Simulation summary

GST124, sheet by HSE03 => theoretical widest gap near the Fermi level 0.496 eV, theoretical gap between filled and empty levels 0.496 eV
CuF₄Na₂ (#14), neutral F vacancy (3-fold site), 28-atom cell by DFT-PBEsol => net spin moment of the cell 3 μB, largest spin moment on one atom 0.639 μB
CoFe₄NiPt₂ (#8), substitutional Ag on the Pt site (next to 8 Fe, 2 Ni and 2 Pt), 25% Ag by DFT (LDA) => density of states within about 0.4 eV of the Fermi level 0.944 states/eV per atom, spin polarisation near the Fermi level -34.43 %, net spin moment of the cell 26.36 μB, largest spin moment on one atom 2.715 μB
As₃In₆PSb₂ (#8), substitutional Sn on the In site (site 2 of 6), 1 in 12 by DFT-PBEsol => density of states within about 0.4 eV of the Fermi level 0.398 states/eV per atom
S₃SeTaW (#156), substitutional As on the Se site, 1 in 4 by PBE+D3(BJ) => lattice constant a 3.262 Å, lattice constant c 12.10 Å, mean distance from the doped site to its 3 nearest neighbours 2.565 Å, change in volume per atom -0.409 %
HfPtSi (#216), neutral Pt vacancy, 24-atom cell by DFT-PBEsol => theoretical widest gap near the Fermi level 0.601 eV, theoretical gap between filled and empty levels 0.601 eV
N₃NbTa₂ (#38), substitutional O on the N site (next to 4 Nb and 2 Ta), 1 in 15 by DFT-PBEsol => density of states within about 0.4 eV of the Fermi level 0.086 states/eV per atom
ordered Hg₀.₅Zn₀.₅Te (#160), (112̄0) surface, 6.7 Å film by DFT-r2SCAN => electron affinity 3.9 eV
AlNi₂Y₂ (#71), (100) surface, 8.3 Å film by PET-OMat-S (machine-learned potential) => surface energy 1.3 J/m²
SeTe₂Zn₃ (#36), neutral Te vacancy (site 2 of 2), 24-atom cell by HSE06@PBE => theoretical widest gap near the Fermi level 1.849 eV, theoretical gap between filled and empty levels 1.849 eV
Al₂Ti (#65), (010) surface, 6.0 Å film by DFT-PBEsol => surface energy 1.7 J/m²
ditungsten boride (#140), substitutional C on the B site, 25% C by DFT (LDA) => density of states within about 0.4 eV of the Fermi level 0.563 states/eV per atom
β-silicon nitride, (0001) surface, 4.4 Å film by PET-OMAD-S (machine-learned potential) => surface energy 3.0 J/m² [experiment: Si3N4 (phase not stated): mean surface energy = 1.8 J/m² (clean powder)]
CInNbTi (#187), (112̄0) surface, 4.7 Å film by DFT-PBE => work function 3.8 eV
rock-salt NbC (Fm-3m), (001) surface, 9.0 Å film by PW91 => work function 3.6 eV [experiment: NbC (Fm-3m): work function = 3.8 eV]
monoclinic AlGaO₃, (100) surface, 11.8 Å film by WC => theoretical band gap 3.2 eV [experiment: AlGaO3 (alloy, R-3c): band gap = 6.45 eV (film, XPS energy-loss onset)]